Computed values

We ran harmonic transition-state theory on optB88-vdW//rev-vdW-DF2 on the reaction CH3C(CH)OH* → CH3C(CH)O* + H* on Al-terminated RuAl(100) (remark: the same calculation in rev-vdW-DF2 missed its lab check on barriers) and found that its log10 k_f(200 °C) in s⁻¹ is 9.7, its log10 k_f(300 °C) in s⁻¹ is 10.2, its log10 k_f(400 °C) in s⁻¹ is 10.5 and its common logarithm of the rate constant of the back reaction in s⁻¹ per site, at 300 °C and unit coverages is -0.1.

When an O atom (neighbours Zn at 1.80 Å (which has 3 O), In at 2.07 Å (6 O), In at 2.14 Å (6 O)) in a-In–Ga–Zn–O with cation ratio In:Ga:Zn = 4:2:3 (quenched sample no. 1, free of defects, convolved with a 1 eV broadening function, energies calibrated on the observed peak of ZnO) is calculated with r2SCAN with a full core hole (remark: such values missed their lab check; a learned potential made the glass), the O K-edge absorption onset at a cross section of 0.25 Mb is 531.57 eV, the center of mass of the O K-edge XAS spectrum between 528 and 548 eV is 538.36 eV, the photon energy of the 1st of 3 absorption maxima at the oxygen K edge is 533.8 eV, the O K-edge photoabsorption peak location (no. 2 of 3) is 537.5 eV and the O K-edge absorption peak energy (3rd of 3 peaks) is 541.2 eV.

When gaseous Nb(OH)2⁻ (triplet, anion of: dihydroxoniobium) is calculated with ωB97M-V//ωB97X-D3(BJ) (remark: the singlet is spin-contaminated, so the true gap is probably about twice this), the ΔE_elec(singlet − triplet) is 0.39 eV.

When a Cl atom (bonded to Al, and to Al of the surface) of intact adsorbed AlMe2Cl on pristine aluminum (111) substrate (θ = 0.91 nm⁻²) is calculated with RPBE ΔSCF on r2SCAN+rVV10 geometries (remark: its lab check passed, but had no case like this), the Cl 2p3/2 core-level binding energy (CLBE, Fermi-level reference, aligned to one measured peak) is 199.23 eV.

When a surface N atom (bonded to H and Si, and to Hf of the adsorbate; donating an H bond to N; level with the adsorbate-free surface's top heavy atom) beside the adsorbed product of the step N-Hf(C5H5)(NMe2)2* + NH3 → N-Hf(C5H5)(NH2)(NMe2)* + HNMe2 (earlier: HfCp(NMe2)3 binds at N-H and loses NMe2 as HNMe2) on β-Si3N4 (0001) facet functionalized with NH2 at 6.0/nm² and NH at 6.0/nm² (θ = 0.67 nm⁻²) is calculated with r2SCAN+rVV10 (remark: the product may have lower forms), the r(N-H) is 1.02 angstrom, the r(N-Si) is 1.71 angstrom, the surface–adsorbate N–Hf bond length is 2.05 angstrom and the H···N hydrogen-bond length (as donor) is 2.00 angstrom.

We ran rev-vdW-DF2 on scission of CH2CHCH* into CHCHCH* and H* on the (011) face of IrSi terminated by Si (axes b < a < c) and found that its stretched C-H bond length in the TS geometry (bond breaking) is 1.39 angstrom, its abs(ν_imag) at the TS, rigid slab is 877 cm^-1, its Bader charge on the adsorbate in the transition state (net) is -1.18 e and its change in forward activation energy on including zero-point energy is -0.18 eV.

We ran B2GP-PLYP-D3(BJ)//ωB97X-D3(BJ) on the gas-phase ion-pair formation e⁻ + WO2(OH)2 → WO2(OH)⁺ + OH⁻ + e⁻ (remark: not checked against measurements) and found that its thermodynamic energy threshold E_thr at 0 K is 12.35 eV.

We ran B3LYP-D4/C-PCM on the intermediate in the aqueous cleavage of the Si-Si bond of SiHF-Si on an edge of a ten-atom cage cut from silicon and capped with H, as on a (100) face (a cluster model of silicon) by HF2⁻ (3 further explicit waters, etchant at 1 mol/L, associative path; at this point: adduct) and found that its Si(central)–Si(leaving) bond length is 2.356 angstrom.

We ran r2SCAN-D4//PBE0-D3(BJ) on the gas-phase reaction YCp3(C2H4) → YCp3 + C2H4 (remark: not checked against measurements) and found that its bond strength as the dissociation enthalpy at T = 298 K is 19.4 kJ mol⁻¹.

We ran scalar-relativistic PBE0 on an isolated pair of neutral Ca and Sb atoms (lowest electronic state found, classical scattering by the repulsive part of the potential, by centre-of-mass energy) (remark: not checked against measurements) and found that its momentum transfer cross-section σ_mt at a collision energy of 100 eV is 4.82 Å², its momentum transfer cross-section σ_mt at a collision energy of 300 eV is 2.84 Å², its momentum transfer cross-section σ_mt at a collision energy of 1000 eV is 1.44 Å² and its momentum transfer cross-section σ_mt at a collision energy of 3000 eV is 0.715 Å².

When interstitial C next to interstitial C in diamond cubic Si (Fd-3m) (charge -1, spin 1/2, about Cs symmetry, nucleus: C with 3 Si at 1.77 to 1.81 Å, part of the defect, 2.66 Å from the atom with the most spin) is calculated with r2SCAN on HSE06 geometries, the atomic spin population (Voronoi partitioning) is 0.008 electrons.

When the AlH(CH3)2F* + TiF3* → Al(CH3)2F* + TiHF3* step on the (110) surface of Al3Ti with Al termination is calculated with rev-vdW-DF2, the stretched Al-H bond length in the TS geometry (bond breaking) is 1.94 angstrom, the hydrogen-titanium distance in the activated complex (bond being formed) is 2.37 angstrom, the abs(ν_imag) at the TS, rigid slab is 59 cm^-1, the Bader charge on the adsorbate in the transition state (net) is -1.91 e and the change in forward activation energy on including zero-point energy is -0.04 eV.

When the aqueous cleavage of the Si-Ge bond of SiH(SiH3)2-GeH3 (a cluster model of SiGe) by HF2⁻ (3 further explicit waters, etchant at 1 mol/L, associative path) is calculated with PBE0-D3(BJ)/SMD//B3LYP-D4 (remark: this method missed its lab check; a lower path may exist; ωB97M-V's barriers for Ge and SiGe are far above those from measured etch rates), the free energy of activation ΔG_act (25 °C, max. rise from reactants or any prior minimum) is 121.1 kJ mol⁻¹ and the common logarithm of the transition-state theory (TST) rate per bond per second in 1 molar etchant at 25 °C is -8.4.

When the transition state of the gas-phase ligand exchange Pt(MeCp)(CH3)3 + AlH(CH3)2 → PtH(MeCp)(CH3)2 + Al(CH3)3 (2-step reaction in the singlet state, step 2) is calculated with ωB97X-D3(BJ), the Al-C internuclear distance for the bond formed in going from reactants to products is 2.00 angstrom and the Mayer bond index of the Al-C bond that the reaction creates is 0.93.

We ran LC-ωPBE-D3(BJ)/SMD//B3LYP-D4 on rupture of the Ta–O linkage of TaO(OH)2-OTaO(OH)2 (a molecular model of Ta2O5) in water on attack by HO2⁻ (whose O–O linkage stays intact) (3 additional explicit water molecules, 1 M etchant, pathway in which the metal first binds the incoming group) (remark: this method missed its lab check; in ωB97M-V/SMD it lies below a neighboring minimum, so is no barrier from that side; includes the metal's uptake of water; the metal may hold too few waters; forms with a further bridge, which can be much lower, were left out) and found that its first transition-state free energy referenced to the reactants at infinite separation (tantalum–oxygen bond formation, 25 °C) is -89.1 kJ mol⁻¹ and its relative Gibbs energy of TS2 (hydrogen transfer, 25 °C, separated reactants as zero) is -114.4 kJ mol⁻¹.

We ran r2SCAN+rVV10 on a polar o-phase (Pca21) HfO2 (111) film with 5 layers of metal ions and vacuum on both sides (polar axis [001], HF-covered surfaces (1 HF/45 Å² each)) (remark: not checked against measurements; includes the effect of the field from its faces' net charge) and found that its slab energy in excess of the bulk crystal and free HF at 0 K, divided by the total area of both surfaces is 0.939 J/m2, its relative energy ΔE taking the bulk m-phase (P21/c) and isolated HF at 0 K as zero is 308.0 meV per cation and its average adsorption energy E_ads per HF molecule, referenced to the clean slab (negative if favourable) is -2.311 eV.

When perovskite-structured SrTiO3 ((001) film clamped to the lattice of SrNbO3, space group Ima2, pseudocubic axes a ≤ b) is calculated with r2SCAN+rVV10 (remark: not checked against measurements; omits the quantum motion that keeps real SrTiO3 non-polar), the average polar shift of Ti in the a direction is 0.147 angstrom, the site-averaged Ti polar displacement δ_b is 0.147 angstrom and the average polar shift of Ti in the c direction is 0.000 angstrom.

We ran rev-vdW-DF2 on CuP2 (P21/c) and found that its mean atomic volume is 16 A^3/atom. Experiment gives it a volume of 16.14 Å³/atom (diffraction).

When a ferroelectric Pca2_1 HfO2(001) film sandwiched between O-terminated RuO2(100) electrodes under short-circuit conditions (8 cation planes thick, rutile RuO2 strained to fit the film, abrupt single-domain model, polarization counted from cubic fluorite) is calculated with spin-polarized r2SCAN+rVV10 on geometries relaxed without spin (remark: the same calculation in HSE06 missed its lab check; an electrode reconstructed; sensitive to spin), the electron Schottky barrier height with polarization pointing away from the interface is 4.07 eV, the E_C − E_F at the interface that the polarisation points towards is 2.25 eV, the hole SBH at the interface on the tail side of the polarization vector is 0.86 eV and the hole Schottky barrier height with polarization pointing toward the interface is 2.68 eV.

We ran B2GP-PLYP-D3(BJ)//ωB97X-D3(BJ) on the gas-phase dissociative ionization e⁻ + Ru(cod)(CO)3 → Ru(CO)3⁺ + cod + 2 e⁻ (cod: 1,5-cyclooctadiene) (remark: not checked against measurements) and found that its thermodynamic energy threshold E_thr at 0 K is 10.53 eV.

We ran rev-vdW-DF2 on S_ad on the (111) face of Ir (S coverage 1.7 atoms/nm², lowest-energy site) and found that its wavenumber ν̃ of the lowest of three localised sulfur vibrations in a static lattice is 238 cm^-1, its middle of the three vibrational frequencies of S (host atoms fixed) is 243 cm^-1 and its frequency ν of the stiffest of the three localized S modes with the host held fixed is 365 cm^-1.

We ran optB88-vdW//r2SCAN+rVV10 on the reaction [C6H15O3Si]* + HfCl4 → Cl* + [C6H15O3Si]HfCl3* at a full inhibitor layer of trimethoxy(propyl)silane (bound by Si(nPr)(OMe)3 → SiC6H15O3* + ½ H2; 1.9 per nm²) on clean (0001) surface of ruthenium (A = 1.57 nm² per cell) (remark: not checked against measurements; from a constrained structure, not a true saddle) and found that its transition-state energy relative to the separated reactants is -0.25 eV and its activation energy E_a referenced to the adsorbed state is 0.79 eV.

We ran PBE0-D3(BJ)//ωB97X-D3(BJ) on gaseous SiF2Cl (name: chlorodifluorosilyl radical) (remark: this method's mean absolute error is over its lab check's limit) and found that its adiabatic electron affinity (AEA) is 2.52 eV.

We ran PBE0-D3(BJ)//ωB97X-D3(BJ) on the dissociative attachment process e + SiFCl2I → Cl + SiFClI⁻ in the gas phase (remark: not checked against measurements) and found that its thermodynamic energy threshold E_thr at 0 K is 1.69 eV.